Calculated properties

Compound & Symmetry & System & experiment & Method & Remark & Result \\
\hline
NbHf2N2 & No. 160 & - & - & r2SCAN & doubtful: the average over energy may be far from the value at the Fermi level itself, and can even change the other way & density of states within about 0.2 eV of the Fermi energy 0.355 states/eV per atom \\
BiSbTe3 & - & sheet & - & rev-vdW-DF2 & - & electron affinity χ 4.39 eV \\
Ti4HfSe10 & No. 164 & -1.5% (0001) biaxial strain & - & PBE+D3(BJ) & - & density of states within about 0.4 eV of the Fermi energy 0.305 states/eV per atom; energy relative to the unstrained structure 4.459 meV/atom; mean in-plane stress σ_∥ (positive = tensile) -2.067 GPa \\
AlGa3N4 & No. 6 & -0.75% (001) biaxial strain & - & PBE & - & longest Al–X distance (X = first-shell neighbor) 1.911 angstrom; out-of-plane strain ε_⊥ for the (001) orientation 0.456 % \\
AlN (aluminium nitride) & - & -2% (0001) biaxial strain & unstrained AlN (P63mc): electronic permittivity = 4.6 & PBEsol & - & lowest optical phonon frequency at Γ (imaginary shown as negative) 226.5 1/cm; orientationally averaged electronic relative permittivity ε_r,∞ 4.527 \\
In2CS & R3m & -1% biaxial strain in the (0001) plane & - & PBEsol & - & out-of-plane strain ε_⊥ for the (0001) orientation 0.533 % \\
Ti2MoAlC2 & P63mc & - & - & PET-OMat-S (machine-learned potential) & - & shear modulus (VRH average) 126.5 GPa; Young's modulus E in the Hill approximation 306.9 GPa; elastic stiffness c11 335.3 GPa; elastic stiffness c12 85.42 GPa; elastic stiffness c13 106.2 GPa; elastic stiffness c33 339.1 GPa \\
ZrHf4Se10 & - & sheet & - & LDA & - & VBM depth below vacuum 5.81 eV \\
HgMg2S2Se & No. 8 & - & - & MACE-MPA-0 (machine-learned potential) & - & lowest optical phonon frequency at Γ (imaginary shown as negative) 40.97 1/cm \\
PMnO3 & No. 99 & 5 GPa & - & r2SCAN+rVV10 & - & density of states within about 0.2 eV of the Fermi energy 0.229 states/eV per atom; spin polarization ratio near the Fermi energy 48.05 %; largest atomic spin magnetic moment 3.281 Bohr magnetons \\
Co4NbTa & No. 187 & spin-polarized, FM & - & LAK & doubtful: it includes the strain energy of another functional's geometry & E_form -0.05 eV atom⁻¹ \\
Ge5SeTe4 & R3m & - & - & PBEsol & - & V/N 29.1 Å³ per atom \\
MoW3S8 & No. 25 & -0.5% (010) biaxial strain & - & PBE+D3(BJ) & - & V/N 17.2 Å³ per atom \\
B27 titanium monosilicide & - & - & - & r2SCAN & - & lowest optical phonon frequency at Γ (imaginary shown as negative) 173.9 1/cm \\
AlGaNa2O4 & No. 12 & - & - & rSCAN & - & calculated E_g (direct) 4.979 eV \\
Zn2SeTe & Pmn21 & - & - & PBE & - & V/N 26.3 Å³ per atom \\
PbMgF4 & No. 31 & - & - & LDA & - & m_e* 1.33 m_e \\
Cd3Ga2O5Cl2 & I4/mmm & - & - & LDA & - & V/N 13.2 Å³ per atom \\
4H-ZnS & P63mc & started as P63mc & volume = 19.81 Å³/atom (4-layer polytype, diffraction) & Stillinger-Weber (force field) & - & V/N 19.7 Å³ per atom \\
In3AlO6 & No. 146 & -0.8% (0001) biaxial strain & - & PET-OMat-S (machine-learned potential) & - & V/N 11.9 Å³ per atom \\
V2NdSrO5 & No. 123 & - & - & PET-OMat-S (machine-learned potential) & - & elastic stiffness c44 47.27 GPa; polycrystalline Poisson's ratio ν (Hill average) 0.327; aggregate compressional wave velocity V_P 5.993 km s⁻¹; aggregate shear-wave velocity V_S 3.037 km s⁻¹; elastic Debye temperature θ_D 427.6 K \\
TiO2 (titanium(IV) oxide) & No. 137 & - & TiO2 (P42/mnm): volume = 10.41 Å³/atom (diffraction) & Buckingham (force field) & - & V/N 9.6 Å³ per atom \\
Al2PAs & No. 156 & +0.75% (0001) biaxial strain & - & PBEsol & without LO-TO splitting & highest-frequency Γ mode without LO–TO splitting 454 1/cm \\
NiAs-type manganese monoselenide & - & [1-100] axis strained uniaxially by -1% & unstrained MnSe (P63mc): volume = 24.70 Å³/atom (diffraction) & PBE & - & V/N 19.1 Å³ per atom \\